Within HISS, Y3NiZn2 (P2/m) is found to have a cell volume per atom of 21.6 A^3/atom.

Within r2SCAN+rVV10, IrNiSe4 (C2/m) is found to have a cell volume per atom of 19.1 A^3/atom.

Within GGA-PBEsol, K2 Mg1 S3 Se1 Zr1 (Pm, monoclinic) is found to have a cell volume per atom of 23.3 A^3/atom.

Within GGA-PBEsol, As1 La2 Sb1 (C2/m, monoclinic) is found to have a cell volume per atom of 31.1 A^3/atom.

Within SevenNet-l3i5 (machine-learned potential), Ag1 In1 Pd2 Sc4 (R-3m, rhombohedral) is found to have a cell volume per atom of 19.9 A^3/atom.

Within HSE, As2 Ba3 La3 P1 Se3 (Cm, monoclinic) is found to have a cell volume per atom of 32.6 A^3/atom.

Within GGA-PBEsol, Cu1 Sb1 Sr2 (I4/mmm, tetragonal) is found to have a cell volume per atom of 28.9 A^3/atom.

Within PET-OMat-S (machine-learned potential), Al1 Cu4 Ni2 (R3m, rhombohedral) is found to have a cell volume per atom of 11.9 A^3/atom.

Within GGA-PBEsol, Al1 As2 Ga2 P1 (F222, orthorhombic) is found to have a cell volume per atom of 17.5 A^3/atom.

Co4 Fe3 Ni4 Pd4 Pt5 (I4mm, tetragonal) was studied in GGA-PBEsol, where its cell volume per atom equals 12.7 A^3/atom.

uranium dibismuthide (UBi₂) (P4/nmm, tetragonal) was studied in PET-OMat-S (machine-learned potential) (remark: not the ground state), where its cell volume per atom equals 30.2 A^3/atom. When it is measured, the volume is 29.33 Å³/atom (diffraction).

Al2 B1 Cu4 In1 S8 (C2, monoclinic) was studied in HSE, where its cell volume per atom equals 18.2 A^3/atom.

Au1 Rh2 Zr2 (P4/mbm, tetragonal) was studied in PET-OMAD-S (machine-learned potential), where its cell volume per atom equals 17.5 A^3/atom.

barium nitride hydride (Ba₂NH) (P-3m1, trigonal) was studied in HSE, where its cell volume per atom equals 23.1 A^3/atom. Experiment gives Ba2NH (R-3m) a volume of 23.97 Å³/atom (293 K, diffraction).

Al1 As1 Ca1 O1 (P6₃mc, hexagonal) was studied in HSE, where its cell volume per atom equals 18.6 A^3/atom.

Within HSE03, Ta4V4Pd (Cm) is found to have a cell volume per atom of 15.5 A^3/atom.

Within SevenNet-0 (machine-learned potential), Co6 Ga1 Ta1 (P4/mmm, tetragonal) is found to have a cell volume per atom of 11.8 A^3/atom.

Cd1 Cs2 F6 Ni1 (Fm-3m, cubic) was studied in B1WC (remark: not the ground state), where its cell volume per atom equals 15.7 A^3/atom.

Ca1 O4 Ti2 (Cmcm, orthorhombic) was studied in HISS, where its cell volume per atom equals 10.6 A^3/atom. In experiments on it, the volume is 10.87 Å³/atom (diffraction).

Within HSE, PbGe2Se3 (Cmcm) is found to have a cell volume per atom of 25.0 A^3/atom.

Within r²SCAN, Mg1 Pb2 S3 Sn1 Te1 (P-1, triclinic) is found to have a cell volume per atom of 26.2 A^3/atom.

Within SevenNet-l3i5 (machine-learned potential), Ag5 Ni2 Pt1 (Cmmm, orthorhombic) is found to have a cell volume per atom of 15.9 A^3/atom.

Within SevenNet-0 (machine-learned potential), Ba1 Cd2 K2 Te4 (C2/m, monoclinic) is found to have a cell volume per atom of 39.8 A^3/atom.

Ba1 Ca4 Pb3 Te8 (I4/mmm, tetragonal) was studied in r²SCAN, where its cell volume per atom equals 35.1 A^3/atom.